Simulation summary

Crystal & Symmetry & Functional & Remark & ω$_{max}$(Γ) [1/cm] & experiment \\
\hline
wurtzite indium arsenide & P6$_3$mc & r2SCAN & without LO-TO splitting & 212 & InAs (P63mc): highest zone-centre phonon = 217.2 cm⁻¹ (nanostructure, 78 K, Raman scattering) \\
Ni$_2$LaCaSi$_4$ & Amm2 & PET-OMat-S (machine-learned potential) & without LO-TO splitting & 384 & - \\
ordered Ga$_{0.625}$Al$_{0.375}$P$_{0.125}$Sb$_{0.875}$ & Pmm2 & PET-OMAD-S (machine-learned potential) & without LO-TO splitting & 350 & - \\
ordered Sc$_{0.125}$Al$_{0.75}$Ga$_{0.125}$N & P3m1 & SevenNet-0+D3(BJ) (machine-learned potential) & without LO-TO splitting & 816 & - \\